Simulation summary

compound, space group, theory, spin contribution to the Os magnetic moment [μB], measured
RbOs2O6 beta-pyrochlore, -, revPBE, 0.00, -
C14 ScOs2, -, PBE+D3, 0.00, -
LaOs2, P63/mmc, revTPSS, 0.00, -
beta-pyrochlore CsOs2O6, -, revPBE, 0.00, -
hexagonal Laves phase YOs2, -, vdW-DF-cx, 0.00, -
KOs2O6, No. 227, r2SCANh, 0.88, -
LiCa3OsO6, No. 167, HSEsol, 1.35, "ordered moment = 2.2 μB (for Os, neutron powder diffraction)"
rutile osmium dioxide, -, rVV10, 0.00, -